BaZrAl$_4$SiGe$_3$ in Pm
functional: DFT-PBE
theoretical band gap: 0.0 eV

ordered Hf$_{0.25}$Ti$_{0.75}$S$_2$ in P$\bar{3}$m1
functional: rev-vdW-DF2
theoretical band gap: 0.0 eV

As2Te3 in C2/m, sheet, 3 layers
functional: PBE0@PBE
theoretical band gap: 1.4 eV
lab value: bulk As2Te3 (monoclinic, C2/m): band gap = 1.0 eV (0 K)

Pr (praseodymium) in Fm$\bar{3}$m
functional: DFT-PBEsol
theoretical band gap: 0.0 eV
lab value: Pr (P63/mmc): band gap = 0 eV (a metal, no gap)

ScNbN2Br2 in Pmm2, sheet, 2 layers
functional: LAK
theoretical band gap: 0.3 eV

stishovite (SiO2) in P42/mnm, (001) surface, 8.1 Å film
functional: DFT-PBEsol
theoretical band gap: 2.2 eV
lab value: bulk SiO2 (P42/mnm): optical gap = 8.75 eV (single crystal, 290 K, optical absorption threshold)

pyrite-type PtP2 in Pa-3, (001) surface, 11.4 Å film
functional: HSE06@PBE
remark: doubtful: the step to a band edge, which was taken from another method's bands, may not hold here
theoretical band gap: 0.4 eV

hafnium tin oxide HfSnO$_4$ in P2$_1$/c
functional: PBE0@PBE
theoretical band gap: 5.1 eV

Ca$_2$F$_3$Cl in R3m
functional: HSE06@PBE
theoretical band gap: 7.3 eV

Cd3SSeTe in Imm2
functional: HSE06@PBE
theoretical band gap: 1.2 eV

Fe-Ni compound Fe$_4$Ni in C2/m, (100) surface plane, 5.7 Å thick layer
functional: DFT-PBE
theoretical band gap: 0.0 eV

Cd$_2$HgSTe$_2$ in Imm2
functional: PBE0
theoretical band gap: 1.5 eV

LiZnP (lithium zinc phosphide) in F$\bar{4}$3m
functional: HSE06@PBE
theoretical band gap: 2.0 eV
lab value: band gap = 2.04 eV (optical measurement at room temperature)

(11$\bar{2}$0)-oriented BAlP$_2$ surface in R3m, 8.8 Å thick layer
functional: DFT-HSE06
theoretical band gap: 1.2 eV

Sr2SnBiP2 in P4mm, (110) surface, 6.3 Å film
functional: DFT-r2SCAN
theoretical band gap: 0.0 eV

(10$\bar{1}$0)-oriented wurtzite aluminum phosphide surface in P6$_3$mc, 13.4 Å thick layer
functional: PBEsol+D3
theoretical band gap: 1.7 eV
lab value: bulk AlP (F-43m): band gap = 2.45 eV (300 K, indirect)

ordered In$_{0.5}$Al$_{0.5}$N in Pmn2$_1$
functional: DFT (LDA)
theoretical band gap: 1.1 eV
lab value: In0.5Al0.5N (alloy, wurtzite, P63mc): optical gap = 2.56 eV (film, sputtered on sapphire, degenerate n-type 10^20-10^21 cm-3, Burstein-Moss shifted)

LaB$_2$O$_4$Br in P$\bar{1}$
functional: DFT-r2SCAN
theoretical band gap: 4.1 eV

(010)-oriented ordered Hf$_{0.5}$Ti$_{0.5}$S$_2$ surface in Cmmm, 16.8 Å thick layer
functional: DFT-r2SCAN
theoretical band gap: 0.4 eV

hexagonal zinc sulfide
functional: DFT-HSE06
theoretical band gap: 3.5 eV
lab value: band gap = 3.91 eV (2H, 2 K, gap at Gamma)

CuH (copper hydride) in P6$_3$mc, (10$\bar{1}$0) surface plane, 12.2 Å thick layer
functional: DFT-PBE
theoretical band gap: 0.5 eV

GaAlB2N4 in Cm, (010) surface, 7.1 Å film
functional: DFT-PBEsol
theoretical band gap: 2.1 eV

titanium ruthenium silicide TiRuSi, slab model of the (001) surface, thickness ≈ 7 Å, indices referred to the ordered cell, Al substituted for the outermost Si
functional: DFT-PBE
theoretical band gap: 0.0 eV

tin silicide SnSi$_2$ in I4$_1$/amd, (101) surface plane, 12.0 Å film with H-terminated surfaces
functional: PBE0
theoretical band gap: 1.9 eV